1. wurtzite indium nitride (P63mc), -3% biaxial strain in the (10-10) plane: PET-OMat-S (machine-learned potential) minimum optical phonon frequency ω_min at the Γ point (imaginary modes negative) 83.85 cm-1
2. In2Mn2O7 (Fd-3m), spins alternating (001) planes: SCAN calculated E_gap 1.51 eV
3. MoSSe (P-6m2), -1.6% biaxial strain in the (0001) plane: GFN1-xTB (tight binding) (remark: doubtful: it relaxed to a cell whose proportions differ from the given one's by over 8%) calculated smallest valence-to-conduction band gap at the same k-point 0.732 eV
4. SrLuNi2O5 (Pmma): PBE+U formation energy -2.34 eV atom⁻¹
5. TiO2 (P3121), +1% uniaxial strain along [11-20]: AM05 CBM effective mass 1.15 m_0 [measured: unstrained TiO2 (anatase, I41/amd): electron mass 1 m_e (smallest effective mass, slightly oxygen-deficient)]
6. Ta3N5 (tantalum(V) nitride) (Imm2), +3% biaxial strain in the (001) plane, other dimensions held: GLLB-SC hole conductivity effective mass (directional harmonic mean) 1.204 m_0
7. TaSi2 (tantalum disilicide) (I4/mmm): DFT (PBEsol) (remark: without LO-TO splitting) highest-frequency Γ mode without LO–TO splitting 350 cm-1
8. cesium silver antimony chloride double perovskite (Fm-3m), +1.8% shear strain between [110] and [001]: DFT (PBEsol) total energy per atom referenced to zero strain 0.271 meV/atom, shear stress τ 0.160 GPa
9. Ba2ZrPbO6 (P4/mmm): DFT (PBE) calculated E_gap 0.66 eV
10. HgGeO3 (R32), -1% biaxial strain in the (0001) plane: WC (remark: doubtful) D(E) averaged from about 0.2 eV below to about 0.2 eV above E_F 0.042 states/eV per atom
11. GeSiO4 (Cmmm): HSEsol calculated smallest valence-to-conduction band gap at the same k-point 4.646 eV
12. WPt3SSe7 (P3m1): rev-vdW-DF2 theoretical density 8.980 g/cc, mean NN distance 2.518 Å, cell length a 3.669 Å, lattice parameter c 21.48 Å, mean bond length between the W site and its 6 nearest neighbours 2.553 Å
13. ZnO (zinc oxide) (P4/mmm): DFT-LDA atomic volume 13.1 A^3/atom [measured: ZnO (P63mc): volume 11.80 Å³/atom (diffraction)]
14. MoWS4 (P-6m2), +1.6% biaxial strain in the (0001) plane: optB88-vdW CBM effective mass 0.66 m_0
15. BaVO2S (Pmm2): DFT (PBEsol) atomic volume 16.9 A^3/atom
16. tetragonal germanium dioxide: LAK atomic volume 9.6 A^3/atom [measured: volume 9.23 Å³/atom (diffraction)]
17. Ni4SiHf3 (Pm): DFT (PBEsol) average distance from the Hf site to its first coordination shell 2.662 Å
18. CuZr (Cm), +1% biaxial strain in the (100) plane: PET-OMAD-S (machine-learned potential) atomic volume 16.9 A^3/atom
19. CSiO4 (I41md): DFT (PBEsol) (remark: without LO-TO splitting) highest-frequency Γ mode without LO–TO splitting 2430 cm-1
20. Si3GeSn2 (I-4m2), at 2 GPa: HSE06@PBE calculated smallest valence-to-conduction band gap at the same k-point 0.815 eV
21. In2SeS, two-dimensional crystal: PW91 calculated E_gap 1.53 eV
22. EuNiSb (Pnma): PBE+U largest local spin magnetic moment μ_spin 6.710 Bohr magnetons
23. In2AlSb3 (I-4m2): PET-OMat-S (machine-learned potential) VRH shear modulus G 20.29 GPa, VRH Young's modulus 52.01 GPa, c11 71.00 GPa, c12 17.24 GPa, c13 31.13 GPa, c33 56.94 GPa
24. Mn6Co2CN (P4/mmm): PET-OMat-S (machine-learned potential) compression modulus 111 GPa